Simulation summary

formula & symmetry & functional & volume per atom [A^3/atom] & measured \\
\hline
intermetallic Ni$_3$Rh$_2$ & Immm, orthorhombic & OFR2 & 11.9 & - \\
pectolite (NaCa$_2$Si$_3$O$_8$(OH)) & - & r²SCAN & 12.0 & volume 11.99 Å³/atom (diffraction) \\